{"formula": "Ba₃HgCo₂O₆", "sg": "C2", "xc": "r²SCAN+U", "largest atomic moment [μB]": 2.37, "magnetisation [T]": 0.00, "lead of parallel spins over the best other order [meV per magnetic atom]": -50.7}
{"formula": "monoclinic wolframite-type CuWO4", "sg": "P2/c", "xc": "r²SCAN+U", "largest atomic moment [μB]": 0.74, "magnetisation [T]": 0.00, "lead of parallel spins over the best other order [meV per magnetic atom]": -9, "experimental value": "CuWO4 (triclinic cuproscheelite, P-1): ordered moment 0.67 μB (for Cu)"}
{"formula": "Y₂Cu₁₂MgO₁₆", "sg": "Fm3̄", "xc": "r²SCAN+U", "largest atomic moment [μB]": 0.60, "magnetisation [T]": 0.00, "lead of parallel spins over the best other order [meV per magnetic atom]": -63}
{"formula": "Y2Co2Al", "sg": "Immm", "xc": "r2SCAN meta-GGA", "largest atomic moment [μB]": 1.49, "magnetisation [T]": 0.28, "size of the spin polarisation at Fermi level [%]": 25, "lead of parallel spins over the best other order [meV per magnetic atom]": 8}
{"formula": "Mg₂Fe₃GeSi₂N₈", "sg": "P1", "xc": "r2SCAN meta-GGA", "remark": "the magnetic order is undecided", "largest atomic moment [μB]": 3.38, "magnetisation [T]": 0.26, "size of the spin polarisation at Fermi level [%]": 100, "lead of parallel spins over the best other order [meV per magnetic atom]": -242}
{"formula": "Ca₇Si₃O", "sg": "Cmcm", "xc": "r2SCAN meta-GGA", "remark": "the magnetic order is undecided", "largest atomic moment [μB]": 0.17, "magnetisation [T]": 0.00, "lead of parallel spins over the best other order [meV per magnetic atom]": -1}
{"formula": "Li₁₁O₆", "sg": "P6₃/mmc", "xc": "r2SCAN meta-GGA", "remark": "the magnetic order is undecided", "largest atomic moment [μB]": 0.43, "magnetisation [T]": 0.08, "lead of parallel spins over the best other order [meV per magnetic atom]": 0.0}
{"formula": "CrTiO₃", "sg": "R3c", "xc": "r2SCAN meta-GGA", "largest atomic moment [μB]": 2.20, "magnetisation [T]": 0.47, "size of the spin polarisation at Fermi level [%]": 100, "lead of parallel spins over the best other order [meV per magnetic atom]": 67.4}
{"formula": "KUS₃", "sg": "Pnma", "xc": "r2SCAN meta-GGA", "largest atomic moment [μB]": 1.22, "magnetisation [T]": 0.00, "lead of parallel spins over the best other order [meV per magnetic atom]": -23}
{"formula": "TiNb₂", "sg": "P3̄m1", "xc": "r²SCAN+rVV10", "remark": "the magnetic order is undecided", "largest atomic moment [μB]": 0.76, "magnetisation [T]": 0.00, "size of the spin polarisation at Fermi level [%]": 0.00, "lead of parallel spins over the best other order [meV per magnetic atom]": -2}
{"formula": "Sc₂BeAl₃", "sg": "P6₃/mmc", "xc": "r2SCAN meta-GGA", "remark": "the magnetic order is undecided", "largest atomic moment [μB]": 0.16, "magnetisation [T]": 0.07, "size of the spin polarisation at Fermi level [%]": 18, "lead of parallel spins over the best other order [meV per magnetic atom]": 0.0}
{"formula": "TlPb6BiNiSi6O21", "sg": "R-3", "xc": "r2SCAN meta-GGA", "remark": "the magnetic order is undecided", "largest atomic moment [μB]": 1.66, "magnetisation [T]": 0.04, "lead of parallel spins over the best other order [meV per magnetic atom]": 0.0}
{"formula": "MnAu₃", "sg": "Pm3̄m", "xc": "r2SCAN meta-GGA", "largest atomic moment [μB]": 4.40, "magnetisation [T]": 0.00, "size of the spin polarisation at Fermi level [%]": 0.00, "lead of parallel spins over the best other order [meV per magnetic atom]": -76}
{"formula": "LiNiPO4", "sg": "Imma", "xc": "r²SCAN+U", "largest atomic moment [μB]": 1.71, "magnetisation [T]": 0.00, "lead of parallel spins over the best other order [meV per magnetic atom]": -10, "experimental value": "LiNiPO4 (olivine, Pnma): ordered moment 2.2 μB (for Ni)"}
{"formula": "Fe3AlTe2", "sg": "P63/mmc", "xc": "r2SCAN meta-GGA", "remark": "the magnetic order is undecided", "largest atomic moment [μB]": 2.84, "magnetisation [T]": 0.69, "size of the spin polarisation at Fermi level [%]": 22, "lead of parallel spins over the best other order [meV per magnetic atom]": 1}
{"formula": "ScTa₂S₆", "sg": "P3̄1m", "xc": "r²SCAN+rVV10", "largest atomic moment [μB]": 0.24, "magnetisation [T]": 0.06, "size of the spin polarisation at Fermi level [%]": 91, "lead of parallel spins over the best other order [meV per magnetic atom]": 12}
{"formula": "La3Mg", "sg": "P4/mmm", "xc": "r2SCAN meta-GGA", "largest atomic moment [μB]": 0.25, "magnetisation [T]": 0.00, "size of the spin polarisation at Fermi level [%]": 0.00}
{"formula": "spinel LiGaCr₄O₈", "xc": "r²SCAN+U", "largest atomic moment [μB]": 2.39, "magnetisation [T]": 0.00, "lead of parallel spins over the best other order [meV per magnetic atom]": -38}
{"formula": "post-perovskite NaNiF₃", "xc": "r2SCAN meta-GGA", "largest atomic moment [μB]": 1.71, "magnetisation [T]": 0.00, "lead of parallel spins over the best other order [meV per magnetic atom]": -12, "experimental value": "NaNiF3 (perovskite, Pnma): ordered moment 2.2 μB (for Ni, neutron diffraction); NaNiF3 (phase not stated): saturation moment per atom 0.0118 μB (in a saturating field, 77 K, weak ferromagnetic moment of canted antiferromagnet)"}
{"formula": "Fe2CoNi", "sg": "P2/m", "xc": "r2SCAN meta-GGA", "largest atomic moment [μB]": 3.11, "magnetisation [T]": 2.21, "size of the spin polarisation at Fermi level [%]": 35, "lead of parallel spins over the best other order [meV per magnetic atom]": 50}
{"formula": "RbMoO3", "sg": "Pm-3m", "xc": "r2SCAN meta-GGA", "remark": "the magnetic order is undecided", "largest atomic moment [μB]": 0.07, "magnetisation [T]": 0.02, "size of the spin polarisation at Fermi level [%]": 4, "lead of parallel spins over the best other order [meV per magnetic atom]": 2}
{"formula": "CuPtO₂", "sg": "Pmna", "xc": "r²SCAN+rVV10", "largest atomic moment [μB]": 0.58, "magnetisation [T]": 0.00, "lead of parallel spins over the best other order [meV per magnetic atom]": -35}
{"formula": "Ba₂Pb₂Mn₃O₁₀", "sg": "Cmce", "xc": "r²SCAN+U", "remark": "the magnetic order is undecided", "largest atomic moment [μB]": 2.55, "magnetisation [T]": 0.15, "lead of parallel spins over the best other order [meV per magnetic atom]": -8}
{"formula": "LiMnAu₆", "sg": "Fm3̄m", "xc": "r2SCAN meta-GGA", "largest atomic moment [μB]": 4.38, "magnetisation [T]": 0.00, "size of the spin polarisation at Fermi level [%]": 0.00, "lead of parallel spins over the best other order [meV per magnetic atom]": -64}